formula; space group; system; experiment; theory; remark; theoretical VBM–CBM gap [eV]
orpiment (arsenious sulfide); -; -; band gap = 2.6 eV (orpiment, approximate); HSEsol; -; 2.66
Tl3AsS4; Pnma; -; band gap = 1.8 eV; r2SCANh; -; 2.52
pyrite-type RhSe2; Pa-3; -; RhSe2 (phase not stated): optical gap = 0.6 eV (298 K); AM05; -; 0.00
rock-salt rubidium bromide; -; r2SCAN+rVV10 optimized structure; band gap = 7.7 eV (single crystal); r2SCAN0; -; 6.55
Cs2MgGe3Se8; P2_12_12_1; r2SCAN+rVV10 optimized structure; band gap = 2.04 eV (orthorhombic); GLLB-SC; -; 2.91
Zn2MoO4(SeO3); P2_1; single point on the r2SCAN geometry; -; evGW0; -; 6.68
Cs2MgSn3Se8; P212121; -; band gap = 1.92 eV (orthorhombic); HSE06+D3; -; 2.10
Sb5O7I; P21/c; -; optical gap = 3.3 eV (2MC, single crystal, 298 K, optical absorption edge); r2SCAN+D3; -; 3.02
ThOS; P4/nmm; on the r2SCAN structure; optical gap = 2.22 eV (at an unstated temperature, by optical absorption, on a single crystal); G₀W₀@r2SCAN, plus r2SCAN's shift by spin-orbit coupling; -; 2.51
BaMnO3 (barium manganese trioxide); P6_3mc; -; -; B3LYP; -; 4.17
Cs2ZnGe3S8; P21/c; on the r2SCAN+rVV10 structure; Cs2ZnGe3S8 (phase not stated): band gap = 3.32 eV; r2SCAN0; it relaxed far from the starting structure; 4.10
La4FeSb2S10; Pbcm; -; La4FeSb2S10 (phase not stated): optical gap = 1.0 eV; PBE+U; -; 1.72